Computed values

- Ga2Te2S (Cc), neutral missing Ga atom (next to 1 S and 3 Te), 40 atoms/cell: r2SCAN calculated largest spacing between adjacent energy levels near the Fermi level 0.628 eV, calculated HOMO-LUMO energy gap ΔEHL 0.036 eV
- ordered Zr0.5Ti0.5S2 (P-3m1): r2SCAN0 calculated largest spacing between adjacent energy levels near the Fermi level 1.657 eV, calculated HOMO-LUMO energy gap ΔEHL 1.657 eV
- TiHfSi2O8 (I-4m2): vdW-DF-cx calculated largest spacing between adjacent energy levels near the Fermi level 2.606 eV, calculated HOMO-LUMO energy gap ΔEHL 2.606 eV
- γ-gallium selenide, Bi substitutional on Se (site 2 of 2), 1 in every 14 substituted: r2SCAN+D3(BJ) calculated largest spacing between adjacent energy levels near the Fermi level 0.861 eV, calculated HOMO-LUMO energy gap ΔEHL 0.000 eV; vs measured: undoped GaSe (R3m): band gap 2.1 eV (Photoluminescence)